Within r2SCAN+rVV10, NiAs-type ScTe (space group P63/mmc) is found to have an elastic modulus C13 of 61.25 GPa, an elastic modulus C33 of 117.0 GPa, an elastic modulus C44 of 65.46 GPa, a polycrystalline Poisson's ratio ν (Hill average) of 0.264, an isotropic aggregate VP of 4.644 km/s and a transverse elastic wave velocity in the polycrystal of 2.631 km/s.
Li3AgCl4 (space group No. 160) was studied in PBEsol, where its elastic modulus C13 equals 21.56 GPa, its elastic modulus C33 equals 45.60 GPa, its elastic modulus C44 equals 5.28 GPa, its polycrystalline Poisson's ratio ν (Hill average) equals 0.397, its isotropic aggregate VP equals 3.617 km/s and its transverse elastic wave velocity in the polycrystal equals 1.496 km/s.
CoSc2O (space group No. 166) was studied in r2SCAN, where its elastic modulus C13 equals 84.75 GPa, its elastic modulus C33 equals 260.3 GPa, its elastic modulus C44 equals 60.17 GPa, its polycrystalline Poisson's ratio ν (Hill average) equals 0.302, its isotropic aggregate VP equals 6.624 km/s and its transverse elastic wave velocity in the polycrystal equals 3.530 km/s.
Within PBEsol, IrPb (space group No. 194) is found to have an elastic modulus C13 of 131.0 GPa, an elastic modulus C33 of 251.9 GPa, an elastic modulus C44 of 87.28 GPa, a polycrystalline Poisson's ratio ν (Hill average) of 0.349, an isotropic aggregate VP of 3.647 km/s and a transverse elastic wave velocity in the polycrystal of 1.755 km/s.
CoPt3 (space group No. 129) was studied in PBEsol, where its elastic modulus C13 equals 224.1 GPa, its elastic modulus C33 equals 336.4 GPa, its elastic modulus C44 equals 83.57 GPa, its highest spin magnetic moment among all atomic sites equals 1.857 μ_B, its polycrystalline Poisson's ratio ν (Hill average) equals 0.363 and its isotropic aggregate VP equals 4.457 km/s. As measured, CoPt3 (Pm-3m) has an ordered moment of 1.64 μB (for Co, polarized neutron diffraction).
Within r2SCAN, Ga5P2AsSb2 (space group No. 119) is found to have an elastic modulus C13 of 47.75 GPa, an elastic modulus C33 of 110.6 GPa, an elastic modulus C44 of 51.02 GPa, a polycrystalline Poisson's ratio ν (Hill average) of 0.241, an empirically estimated Vickers hardness of 6.450 GPa and an isotropic aggregate VP of 4.980 km/s.
Within r2SCAN, GaBP2 (space group R3m) is found to have an elastic modulus C13 of 48.11 GPa, an elastic modulus C33 of 292.9 GPa, an elastic modulus C44 of 75.16 GPa, a polycrystalline Poisson's ratio ν (Hill average) of 0.203, an empirically estimated Vickers hardness of 12.73 GPa and an isotropic aggregate VP of 7.771 km/s.
TlAlF6 (space group No. 148) was studied in vdW-DF-cx, where its elastic modulus C13 equals 37.40 GPa, its elastic modulus C33 equals 87.04 GPa, its elastic modulus C44 equals 46.71 GPa, its polycrystalline Poisson's ratio ν (Hill average) equals 0.246, its isotropic aggregate VP equals 3.883 km/s and its transverse elastic wave velocity in the polycrystal equals 2.253 km/s.
Ba3In2O5Se (space group No. 123) was studied in PBEsol, where its elastic modulus C13 equals 47.94 GPa, its elastic modulus C33 equals 88.37 GPa, its elastic modulus C44 equals 28.56 GPa, its polycrystalline Poisson's ratio ν (Hill average) equals 0.308, its isotropic aggregate VP equals 4.409 km/s and its transverse elastic wave velocity in the polycrystal equals 2.322 km/s.
Rb2CdSnTe4 (space group No. 121) was studied in r2SCAN, where its elastic modulus C13 equals 8.00 GPa, its elastic modulus C33 equals 47.91 GPa, its elastic modulus C44 equals 8.94 GPa, its polycrystalline Poisson's ratio ν (Hill average) equals 0.253, its isotropic aggregate VP equals 2.479 km/s and its transverse elastic wave velocity in the polycrystal equals 1.425 km/s.
kesterite copper zinc germanium sulfide was studied in PBEsol, where its elastic modulus C13 equals 70.82 GPa, its elastic modulus C33 equals 116.4 GPa, its elastic modulus C44 equals 50.73 GPa, its polycrystalline Poisson's ratio ν (Hill average) equals 0.312, its isotropic aggregate VP equals 5.483 km/s and its transverse elastic wave velocity in the polycrystal equals 2.867 km/s.
Pu4LuCo3 (space group I4/mcm) was studied in r2SCAN (remark: doubtful), where its elastic modulus C13 equals 31.76 GPa, its elastic modulus C33 equals 104.9 GPa, its elastic modulus C44 equals 18.08 GPa, its highest spin magnetic moment among all atomic sites equals 4.923 μ_B, its polycrystalline Poisson's ratio ν (Hill average) equals 0.369 and its isotropic aggregate VP equals 2.555 km/s.
Within HSE06, GaAl3P3As (space group No. 160) is found to have an elastic modulus C13 of 43.34 GPa, an elastic modulus C33 of 172.2 GPa, an elastic modulus C44 of 44.79 GPa, a polycrystalline Poisson's ratio ν (Hill average) of 0.255, an empirically estimated Vickers hardness of 7.613 GPa and an isotropic aggregate VP of 6.993 km/s.
Ta5Mn4Co (space group P4/mmm) was studied in r2SCAN, where its elastic modulus C13 equals 144.2 GPa, its elastic modulus C33 equals 444.3 GPa, its elastic modulus C44 equals 99.51 GPa, its highest spin magnetic moment among all atomic sites equals 1.629 μ_B, its polycrystalline Poisson's ratio ν (Hill average) equals 0.291 and its isotropic aggregate VP equals 5.412 km/s.
RbK2Cu3Sb2 (space group No. 166) was studied in PBEsol, where its elastic modulus C13 equals 14.72 GPa, its elastic modulus C33 equals 39.46 GPa, its elastic modulus C44 equals 16.44 GPa, its polycrystalline Poisson's ratio ν (Hill average) equals 0.270, its isotropic aggregate VP equals 2.936 km/s and its transverse elastic wave velocity in the polycrystal equals 1.649 km/s.
Within HSE06, PtTiGeSi (space group P4mm) is found to have an elastic modulus C13 of 127.0 GPa, an elastic modulus C33 of 304.8 GPa, an elastic modulus C44 of 71.59 GPa and a polycrystalline Poisson's ratio ν (Hill average) of 0.340.